First-principles data

Formula & Symmetry & Case & Functional & Remark & Result & measured \\
\hline
NbTa4TiGe3 & R3, no. 146 & - & GGA-PBEsol & doubtful & c 17.13 angstrom & - \\
Ca2MgAg4Al3 & P-4m2 & Ti substituting for Ca, 12.5% Ti & GGA-PBEsol & - & c 12.11 angstrom; relative change in volume per atom -4.938 % & - \\
TiMn2CoO6 & R3, no. 146 & Sn replacing Mn (site 1 of 2), 1 in 8 & r²SCAN & doubtful: two programs disagree under PBEsol & c 14.00 angstrom & - \\
NiSi & Pmmn, no. 59 & C replacing Si, 1 in 16 & r²SCAN & - & c 4.739 angstrom; ⟨d_NN⟩ (dopant site, 6-fold coordination) 2.134 angstrom; relative change in volume per atom -0.863 % & - \\
eldfellite (FeNaS2O8) & - & Ru replacing Fe, 1 in 4 & r²SCAN & not the ground state; doubtful & c 7.088 angstrom & - \\
Ti3C2Si & P63/mmc, no. 194 & Li replacing Ti (6-fold site), 16.7% Li & r²SCAN & doubtful & c 17.78 angstrom & - \\
LaYbS3 & Cmcm & - & r²SCAN & - & c 9.550 angstrom; density ρ 5.719 g/cm³ & a = 3.924, b = 12.632, c = 9.514 Å (diffraction, on the paper's own axes); LaYbS3 (β, NdYbS3 type): density 5.79 g/cm³ (single crystal, X-ray) \\
tetragonal scheelite BiVO4 & I41/a & W substituting for V, 1 in 4 & r²SCAN & - & c 11.55 angstrom; ⟨d_NN⟩ (dopant site, 4-fold coordination) 1.817 angstrom; relative change in volume per atom 2.479 % & - \\